Simulation summary

Q: What does GGA-PBEsol give for a (10-10) film of Ca2Cu3 (about 11 Å thick, with Eu for the outermost Ca)?
A: The net spin moment is 0.98 Bohr magnetons per atom.

Q: What does r²SCAN give for Co5Pd2 (C2/m)?
A: The mean density of states in a window of roughly ±0.2 eV centred on EF is 0.796 states/eV per atom, the spin polarization near the Fermi level is -66.18 % and the highest spin moment of any atom is 2.091 Bohr magnetons.

Q: What does GGA-PBEsol give for the (100) surface of Zr2VSi2 (P4/mbm) (13.3 Å film)?
A: The surface formation energy is 2.62 J/m^2.

Task: estimate the r²SCAN result for the (111) surface of Pu3Ga (Pm-3m) (5.1 Å film) (remark: not the ground state).
Answer: vacuum work function 2.97 eV

Q: What does r2SCAN+rVV10 give for As substituting for Se (site 1 of 2) in Cu2HgSnSSe3 (Cm) (1 in 12)?
A: The computed gap between the highest occupied and lowest unoccupied levels is 0.000 eV.

Q: What does GGA-PBEsol give for Ca2Ag2CuNi7 (Pm)?
A: The ΔEf is -0.06 eV atom⁻¹.

Q: What does r²SCAN give for a lutetium(III) telluride(100) slab (Fddd) (thickness t = 8.4 Å)?
A: The ionization potential is 5.21 eV.

Task: estimate the r²SCAN result for Se substituting for Sb in K2AgSb (Cmcm) (25% Se).
Answer: a-axis length 10.31 Å, b 8.249 Å, cell length c 6.250 Å, mean dopant-site bond length (CN = 2) 2.693 Å and lattice volume change on a per-atom basis -2.963 %

Experimentally, H2CdO2 (P-3m1) has a band gap of 4.45 eV (nanostructure, 40 nm, optical absorption).
Q: What does GW (G₀W₀@HSE06) give for H2CdO2 (Cm)?
A: The computed widest band gap in the vicinity of the Fermi level is 4.182 eV and the computed gap between the highest occupied and lowest unoccupied levels is 4.182 eV.

Q: What does optB88-vdW give for Hf5Si4 (P4_12_12) (remark: doubtful: it includes the strain energy of another functional's geometry)?
A: The ΔEf is -0.75 eV atom⁻¹.

Q: What does r2SCAN+rVV10 give for Sr4AgAu3Bi4 (P-43m) (remark: doubtful)?
A: The mean density of states in a window of roughly ±0.4 eV centred on EF is 0.111 states/eV per atom.

Task: estimate the PET-MAD-S 1.6 (machine-learned potential) result for Mg2Zn2S3Te (Cm).
Answer: lowest ω_opt(Γ) (< 0 if imaginary) 55.27 cm⁻¹

Task: estimate the GGA-PBEsol result for Se substituting for Br in K2RuBr6 (Fm-3m) (1 in 24).
Answer: energy of substitution 1.01 eV

Task: estimate the GGA-PBEsol result for a Ca5Zn4Ga(101) slab (P4/mmm) (thickness t = 3.5 Å).
Answer: surface formation energy 0.92 J/m^2

Q: What does r2SCAN+SOC give for Hf4InSn (P4/mcc) (remark: doubtful: it includes the strain energy of another functional's geometry)?
A: The ΔEf is -0.22 eV atom⁻¹.

Q: What does HSE give for a CrAl(101) slab (P4/nmm) (thickness t = 10.6 Å)?
A: The vacuum work function is 3.69 eV.

Task: estimate the PET-MAD-S 1.6 (machine-learned potential) result for a W-for-vanadium substitution in L12 VCo3 (1-in-8 replacement).
Answer: energy of substitution 0.62 eV

Q: What does PBEsol+DMFT give for a Fe-for-Pt substitution (site 2 of 2) in Hf2Pt2Se3Te5 (P1) (1-in-4 replacement)?
A: The max. long-lived d moment (PM state) is 1.496 Bohr magnetons and the highest instantaneous on-site magnetic moment of the d electrons is 2.078 Bohr magnetons.

Task: estimate the LDA result for the (100) surface of Ga2Al3As3Sb2 (Imm2) (8.3 Å film) (remark: doubtful: it includes the strain energy of another functional's geometry).
Answer: surface formation energy 0.78 J/m^2

Task: estimate the r²SCAN result for Se substituting for S (next to 2 Cd and 2 Mg) in MgCd3S4 (P-4m2) (1 in 16).
Answer: a-axis length 4.136 Å, cell length c 11.65 Å, mean dopant-site bond length (CN = 4) 2.592 Å and lattice volume change on a per-atom basis 0.869 %

Q: What does HSE give for AgCo4MnSe8 (F-43m)?
A: The net spin moment is 0.29 Bohr magnetons per atom.

Task: estimate the HSEsol result for a neutral vacant S site (site 2 of 5) in Hf2TiV2S10 (P-3m1) (simulation box of 45 atoms).
Answer: total spin moment per cell 8 Bohr magnetons and highest spin moment of any atom 1.199 Bohr magnetons

Task: estimate the GGA-PBEsol result for Ru substituting for Al in B20 PtAl (P213) (1 in 16).
Answer: energy of substitution 3.60 eV

Task: estimate the r²SCAN result for the (110) surface of V2FeGa (Ama2) (9.3 Å film).
Answer: vacuum work function 4.37 eV

Q: What does TASK give for Y3Si4 (Cmcm)?
A: The mean density of states in a window of roughly ±0.4 eV centred on EF is 0.292 states/eV per atom.

Task: estimate the LDA result for sodium tetraiodoaluminate (I-4) (remark: doubtful: it includes the strain energy of another functional's geometry).
Answer: ΔEf -1.18 eV atom⁻¹

Task: estimate the r2SCAN+D3(BJ) result for a two-dimensional (2D) nanosheet of HfSn4S9Se (Cm) (1 ML).
Answer: conduction band minimum below the vacuum level 5.58 eV

Task: estimate the DD-r2SCANH result for KAu2PSe4 (I222).
Answer: computed widest band gap in the vicinity of the Fermi level 2.155 eV and computed gap between the highest occupied and lowest unoccupied levels 2.155 eV

Task: estimate the r²SCAN result for Hf4IrAs (P4/mcc).
Answer: computed band gap Eg 0.00 eV

Q: What does HSE give for La2Ir3RhGe4 (P-4m2)?
A: The mean density of states in a window of roughly ±0.4 eV centred on EF is 0.416 states/eV per atom.

Task: estimate the HSE result for CsCl-type TiRu.
Answer: mean density of states in a window of roughly ±0.4 eV centred on EF 0.161 states/eV per atom

Q: What does N12 give for a BaAl2Te4(101) slab (P4/nbm) (thickness t = 5.2 Å)?
A: The conduction band minimum below the vacuum level is 2.64 eV.